Simulation summary

[DFT-PBEsol] orthorhombic Sr3GeO (Pnma), -1.2% uniaxial strain along [010]: cell volume per atom = 25.1 Å³/atom [measured: unstrained Sr3GeO (Pnma): volume 25.73 Å³/atom (diffraction)]
[DFT (LDA)] trigonal SnZrS2Se2 (P3m1), -1.2% biaxial strain in the (0001) plane: harmonic mean of the directional hole effective masses = 0.285 m₀
[MGGAC] Ti3VCrN5 (R3m), +2% biaxial strain in the (0001) plane: magnetization M = 0.34 Bohr magnetons per atom
[DFT-PBEsol] monoclinic CrCsSb2S7 (C2), spins up-up-down: average nearest-neighbor distance ⟨dNN⟩ = 2.467 Å
[PET-MAD-S 1.6 (machine-learned potential)] iodide of Millon's base (Hg2NI): bulk modulus = 54 GPa
[DFT-PBEsol] tetragonal Co6NbTaSc4 (I4/mmm): elastic tensor component C13 = 96.34 GPa, elastic tensor component C33 = 222.8 GPa, elastic tensor component C44 = 56.93 GPa, largest atomic spin magnetic moment = 0.630 μ_B, Poisson's ratio νH in the Hill approximation = 0.320, longitudinal wave velocity of the polycrystalline aggregate = 5.312 km s⁻¹
[MACE-MPA-0 (machine-learned potential)] orthorhombic Al3Mo4 (Fmmm): G_Hill = 75.14 GPa, VRH-averaged elastic modulus E = 201.3 GPa, Poisson's ratio νH in the Hill approximation = 0.340, longitudinal wave velocity of the polycrystalline aggregate = 6.573 km s⁻¹, transverse acoustic velocity vT in polycrystalline form = 3.237 km s⁻¹, Debye temperature (elastic) = 435.2 K
[DFT-HSE06] tetragonal tristrontium aluminate (Sr3Al2O6) (I4/mmm): electron effective mass = 0.58 m₀
[rVV10] monoclinic C2H6Cd (P2_1/c), at 0.5 GPa: calculated min. direct gap = 3.562 eV
[RPA@r²SCAN] trigonal Mo3S5Se (P3m1): ΔHf = -0.98 eV/atom
[DFT-r2SCAN] SiO2 (P6322): cell volume per atom = 15.8 Å³/atom [measured: SiO2 (P3221): volume 12.55 Å³/atom (diffraction)]
[WC] SnCdSSe (P2/m), -1.6% biaxial strain in the (001) plane: calculated band gap = 0.00 eV